Simulation summary

formula & symmetry & case & method & result & expt. \\
\hline
InB5P3Sb3 & P3m1 & - & MACE-MPA-0 (machine-learned potential) & bulk modulus B 60 GPa & - \\
rutile SnO2 & P42/mnm & +3.6% biaxial strain in the (110) plane & r2SCAN & computed E$_{gap}$ 1.04 eV & unstrained SnO2 (P42/mnm): band gap 3.6 eV (300 K, optical) \\
cadmium germanium phosphide chalcopyrite & - & -1.5% strain applied along the [001] axis & HSE06 & lowest optical-branch frequency at the BZ center (negative for an imaginary mode) 66.34 1/cm & - \\
ordered Cs$_{0.5}$Rb$_{0.5}$MgAs & P4mm & in the CsRbMg$_{2}$P$_{2}$ lattice & r2SCAN & nearest-neighbor distance averaged over all atoms 2.969 Å; mean bond length between the As site and its 4 nearest neighbours 2.687 Å & - \\